BiAsO3 [P212121] by HSE06 -> theoretical energy gap 3.64 eV
La4Si3O12 [I-43d] by HSE06 -> theoretical direct band gap 6.45 eV
SrLa3V4O12 [Pm] by r²SCAN -> mean atomic volume 11.8 A^3/atom
Y8AgIn7O24 [P-1], (210) surface by r²SCAN (remark: may be polar) -> E_surf 1.25 J m⁻²
LuPaO4 [P4/mmm] by r²SCAN -> shear modulus 95 GPa, modulus of elasticity in tension 249 GPa
YbTi8O6 [P2/m] by r²SCAN -> mean atomic volume 12.8 A^3/atom
NbPd2Pt [Pmmn] by r²SCAN -> ρ_calc 13.47 g/cm^3, E_compound − E_competing phases 6 meV/atom, cohesive energy 5.63 eV atom⁻¹, DOS(E_F) 0.54 per eV per atom
Sc3IrO7 [C2221] by HSE06 -> theoretical energy gap 1.60 eV
Hg3Ga2S6 [P21] by r²SCAN for the defects, against the other code's G0W0 band edges -> p-type doping limit above the G0W0 VBM 1.43 eV, n-type Fermi-level limit below the G₀W₀ conduction band edge -0.08 eV
AgVMoO5(TeO3) [P21/c] by r²SCAN -> formation enthalpy -1.69 eV atom⁻¹
gamma-CuBr [F-43m] by r²SCAN -> mean atomic volume 22.5 A^3/atom; vs observed: volume = 23.03 Å³/atom (diffraction)
MgSe [I4/m], ion: Mn2+ by r²SCAN+U, scaled to measurement -> E_em(Mn²⁺) from r²SCAN+U 1.78 eV